Calculated properties

SnPt2MgSr (#119) | optB88-vdW | formation energy per atom: -0.88 eV per atom
BaAl2Po4 (I422) | HSE06 | formation energy per atom: -0.83 eV per atom
Zr3S2Se3Te (#156) | rVV10 | formation energy per atom: -1.36 eV per atom
Zr6CSb (#148) | optB88-vdW | formation energy per atom: -0.43 eV per atom
HfMgAsP (#10) | HSE06 | formation energy per atom: -0.96 eV per atom
PdHf (#129) | HSE06 | formation energy per atom: -0.73 eV per atom [measured: PdHf (Cmcm): formation enthalpy = -134.8 kJ/mol (high-temperature mixing calorimetry at 1400 K)]
AgCuBi2S2Te2 (C2) | LDA | formation energy per atom: -0.10 eV per atom
CuAg2Pt3 (#164) | PET-OMAD-S (machine-learned potential) | formation energy per atom: -0.07 eV per atom
Sn2Pd (#225) | MS-B86bl | formation energy per atom: -0.46 eV per atom [measured: Sn2Pd (I41/acd): formation enthalpy = -150 kJ/mol (at 300 K, by direct drop calorimetry)]
W2MnCo3Ga2 (I4mm) | MACE-MPA-0 (machine-learned potential) | formation energy per atom: -0.12 eV per atom
VB3 (#12) | BEEF-vdW | formation energy per atom: -0.51 eV per atom
Sn6SiS8 (#216) | r2SCAN (remark: doubtful: it includes the strain energy of another functional's geometry) | formation energy per atom: -0.48 eV per atom